First-principles data

* Hf2ZrNbO8 (Pmm2): WC volume 10.8 Å³/atom
* tungstenite (tungsten disulfide) (P6₃/mmc): GGA-PBE calculated band gap 1.01 eV; vs lab value: band gap = 1.4 eV (layered van der Waals crystal, 300 K, ionic liquid-gated ambipolar transistor transfer curves)